Calculations on Mg8Cu2AlZn [P422] with PET-OMat-S (machine-learned potential) yield a formation energy of -0.08 eV/atom.

With HISS, we obtain for CoIrW [Imm2, orthorhombic] (remark: doubtful: it relaxed to a cell whose proportions differ from the given one's by over 8%) a calculated band gap of 0.00 eV.

Calculations on As3Ga2N3Sb4 [Pmm2, orthorhombic] (lattice fixed to that of Ga2Al4N3As3) with HSE06 yield a calculated band gap of 0.00 eV.

Calculations on MoSe3TeTi [P3m1, trigonal] with revTPSS (remark: doubtful: it includes the strain energy of another functional's geometry) yield a formation energy of -0.77 eV/atom.

With PBEsol, we obtain for Sn2TiZr5 [I4/mmm, tetragonal] (+4.5% [001]/[110] shear strain) a density of states within about 0.2 eV of the Fermi level of 1.240 states/eV per atom, an energy relative to the unstrained cell of 9.857 meV/atom and a shear stress of 3.332 GPa.

With PBEsol, we obtain for AsCd2Sb3Si2 [C2, monoclinic] (remark: doubtful: the gap is so narrow that the bands may be inverted) an electron effective mass of 0.03 m_e.

Calculations on Cs2HgSe2 [I4/mmm] with GW (G0W0 from PBE) yield a calculated band gap of 3.50 eV. In experiments on Cs2HgSe2 (Pbam), the optical gap is 2.9 eV (powder, diffuse reflectance onset).

Calculations on IrO4Rb4 [C2/m, monoclinic] with PBEsol+SOC yield a largest spin moment on one atom of 1.357 μB and a largest orbital moment on one atom, in size of 0.124 μB.

Calculations on AuIRb2 [R-3m, rhombohedral] with TPSS (remark: doubtful) yield an electron effective mass of 0.55 m_e.

Calculations on SeZn [I4/m, tetragonal] with r2SCAN yield a lowest optical phonon at the zone centre (negative if imaginary) of 43.17 cm⁻¹, a mean electronic relative permittivity of 5.421 and a long-wavelength refractive index (mean over directions) of 2.328. As measured, SeZn (F-43m) has a refractive index of 2.4 (at 2500 nm). As measured, SeZn (zincblende, F-43m) has an electronic permittivity of 6.2 (300 K).

With PBEsol, we obtain for Al3AsCd3Sb2Se3 [Cm, monoclinic] a hole mass (harmonic mean over directions) of 0.175 m_e, a shear modulus (Hill average) of 23.49 GPa, a Young's modulus (Hill average) of 61.68 GPa, a highest zone-centre vibration of the computed cell of 338.7 cm⁻¹, an energy of mixing from CdAlAsSe and CdAlSbSe in the R3m structure of -0.729 meV/atom and a Poisson's ratio (Hill average) of 0.313.

With HSE06, we obtain for Ca4MgS5 [Immm, orthorhombic] a lattice constant a of 3.950 Å, a lattice constant b of 5.636 Å, a lattice constant c of 19.79 Å, a density of 2.600 g/cm³, a mean distance to the nearest neighbour of 2.762 Å and a mean distance from S to its 6 nearest neighbours of 2.804 Å.

With PBEsol, we obtain for Rb2Fe3IrAs4 [C222] (remark: doubtful) a magnetic moment of 0.00 μB/atom.

With r2SCAN, we obtain for CuHf4Zr [P4/mmm, tetragonal] a calculated band gap of 0.00 eV.

Calculations on CuPt [P4/mmm, tetragonal] with EAM (force field) yield a volume of 12.8 Å³/atom.

With r2SCAN, we obtain for CaCo2GaSi [I4mm, tetragonal] (lattice fixed to that of CaCo2SiSb) a density of states within about 0.2 eV of the Fermi level of 0.537 states/eV per atom.

With HISS, we obtain for IrV [Pm-3m, cubic] (remark: without LO-TO splitting) a highest zone-center phonon of 209 cm-1.

Calculations on Co2LaLuSi2 [Imma, orthorhombic] (+1.2% strain applied along the [100] axis) with PBEsol yield a lowest optical phonon at the zone centre (negative if imaginary) of 91.01 cm⁻¹.

Calculations on BiGaGe2Te5 [Cm, monoclinic] with PBEsol (remark: doubtful: differences from other cells or methods may come from unequal k-meshes, smearings or other settings) yield a lowest optical phonon at the zone centre (negative if imaginary) of -88.14 cm⁻¹.

Calculations on Bi2HgLi2Mg [P-4m2, tetragonal] with PET-OMAD-S (machine-learned potential) yield a formation energy of -0.31 eV/atom.

With r2SCAN, we obtain for CdO2S2Zn3 [C2, monoclinic] a lowest optical phonon at the zone centre (negative if imaginary) of 80.75 cm⁻¹, a mean electronic relative permittivity of 5.397 and a long-wavelength refractive index (mean over directions) of 2.323.

With mBEEF, we obtain for HgPb2Se4Sn [P2/m, monoclinic] a density of states within about 0.2 eV of the Fermi level of 0.128 states/eV per atom.

Calculations on NbNiPt [C2/c, monoclinic] with HSE06 yield a transverse speed of sound in a polycrystal of 2.534 km/s and an elastic Debye temperature of 349.2 K.

Calculations on SSc4SeTe4 [Pm, monoclinic] with rVV10 yield a lowest optical phonon at the zone centre (negative if imaginary) of 56.60 cm⁻¹.

Calculations on Pb3Sn [R3m, rhombohedral] with SCAN+rVV10 yield a density of states within about 0.4 eV of the Fermi level of 0.229 states/eV per atom.

With SevenNet-0 (machine-learned potential), we obtain for Ge4MoNb [C2/m, monoclinic] (remark: without LO-TO splitting) a highest zone-center phonon of 199 cm-1.

With WC, we obtain for YPtAl [P-62m] (remark: doubtful: the average over energy may be far from the value at the Fermi level itself, and can even change the other way) a density of states within about 0.2 eV of the Fermi level of 0.665 states/eV per atom.

Calculations on AsS3Sb [Pmn2_1, orthorhombic] with rVV10 yield a formation energy of -0.30 eV/atom.

Calculations on Br6KNaSn2 [R3, rhombohedral] with PBEsol yield a mean electronic relative permittivity of 5.007 and a long-wavelength refractive index (mean over directions) of 2.238.

With r2SCAN, we obtain for SrAg2AlGe [Imm2] a density of states within about 0.2 eV of the Fermi level of 0.378 states/eV per atom.

With LDA, we obtain for CuI2Rb3 [Immm, orthorhombic] (ε_biax = +1.5% in the (001) plane) a calculated smallest direct gap of 2.378 eV.

Calculations on Sr5Te4Se [C2/m] with r2SCAN yield a bulk modulus of 36 GPa.